Simulation summary

| compound | symmetry | system | theory | remark | calculated band gap [eV] | measured |
|---|---|---|---|---|---|---|
| Al3NAs2 | I-4m2 | - | DFT-LDA | doubtful: the gap is so narrow that the bands may be crossed or inverted | 0.14 | - |
| MgSn2O5 | Cmcm | (001) surface, 15.3 Å film | HSE06@PBE | - | 2.66 | - |
| Hf3S5Se | Cm | sheet, 2 layers | HSE06@PBE | - | 1.73 | bulk Hf3S5Se (alloy, P-3m1): band gap 1.73 eV (300 K, optical absorption edge) |
| MgZnGe4O10 | Amm2 | - | DFT (r2SCAN) | - | 2.63 | - |
| α-nickel sulphide | P6₃/mmc, hexagonal | (11-20) surface, 3.4 Å film | DFT (PBEsol) | - | 0.00 | bulk NiS (hexagonal NiAs-type, low-temperature phase, P63/mmc): band gap 0.15 eV (single crystal, optical reflectivity) |
| zinc-blende cadmium(II) selenide | - | (110) surface, 13.1 Å film | hybrid DFT (HSE06) | - | 2.00 | bulk CdSe (sphalerite, F-43m): band gap 1.7 eV (300 K, direct) |
| SnF4 | I4/mmm | sheet, 2 layers | PBE+D3(BJ) | - | 3.50 | - |
| monoclinic Li₆La₂C₂SeS | Cm, monoclinic | - | HSE06@PBE | doubtful: the step to a band edge, which was taken from another method's bands, may not hold here | 2.58 | - |